Benchmark for Heusler YCu2In (Fm-3m)

Lattice constant a: calculated: r2SCAN 6.595 Å; PBEsol 6.539 Å; PBE 6.656 Å | lab: 6.601 Å (diffraction)
Volume: calculated: LDA 16.78 Å³/atom; BLYP 19.18 Å³/atom; rSCAN 17.92 Å³/atom; HSE12s 18.42 Å³/atom; SevenNet-0 (machine-learned potential) 18.38 Å³/atom; HSE06 18.28 Å³/atom; LDA+SOC 16.89 Å³/atom; LDA+U 16.84 Å³/atom; r2SCAN 17.94 Å³/atom; SevenNet-l3i5 (machine-learned potential) 18.36 Å³/atom; PET-MAD-S 1.6 (machine-learned potential) 17.99 Å³/atom; PBEsol 17.48 Å³/atom; PBE 18.42 Å³/atom; PBE+U 18.45 Å³/atom | lab: 17.98 Å³/atom (diffraction)